Calculated properties

compound, symmetry, system, method, remark, highest optical phonon frequency at Γ [cm-1], lab value
CdGeK2Te4, "I-4, tetragonal", -, DFT (LDA), without LO-TO splitting, 225, -
ScPtPd2, P4/mmm, -, MACE-MPA-0 (machine-learned potential), without LO-TO splitting, 205, -
Ga3BNAs3, Amm2, -, DFT-PBEsol, without LO-TO splitting, 671, -
Ir6Zn3ZrAl2, Immm, "+1.5% biaxial strain in the (100) plane, other dimensions held", DFT-PBEsol, without LO-TO splitting, 307, -
BaMgNa2O8V2, "P-3, trigonal", -, PET-OMAD-S (machine-learned potential), without LO-TO splitting, 894, -
PtPd2, P-3m1, +3% biaxial strain in the (0001) plane, SevenNet-0 (machine-learned potential), without LO-TO splitting, 158, -
AlCaH6Na, "F-43m, cubic", lattice parameters set to NaSrAlH6 values, DFT-PBEsol, without LO-TO splitting, 1492, -
ordered In0.2Al0.8P0.8Sb0.2, "R3m, rhombohedral", "ε_[11-20] = -3%, uniaxial", DFT-r2SCAN, without LO-TO splitting, 470, -
BCl, "P42/nmc, tetragonal", P = 2 GPa, HSE06+D3, without LO-TO splitting, 1410, BCl (P42/nmc) at ambient pressure: highest zone-centre phonon 1302 cm⁻¹ (Raman and infrared spectroscopy)
FePPt, "P4/nmm, tetragonal", -, DFT-PBEsol, without LO-TO splitting, 477, -
niobium disulfide (NbS2), "R-3m, rhombohedral", under biaxial strain of -1.5% in the (0001) plane, r2SCAN+D3(BJ), without LO-TO splitting, 414, "unstrained NbS2 (3-layer polytype, R3m): highest zone-centre phonon 450 cm⁻¹ (Raman spectroscopy)"
Ba2Cd2P2O, I4/mmm, -, DFT-r2SCAN, without LO-TO splitting, 360, -
CoFePt2, I-4m2, -, PET-OMat-S (machine-learned potential), not the ground state; without LO-TO splitting, 189, -
NbW2, "Cmcm, orthorhombic", under biaxial strain of -2.4% in the (100) plane, DFT-PBEsol, without LO-TO splitting, 279, -
CaMg2Te3, "Immm, orthorhombic", -, DFT-PBEsol, without LO-TO splitting, 213, -
Br2SiY2, "R-3m, rhombohedral", -, DFT (LDA), without LO-TO splitting, 348, -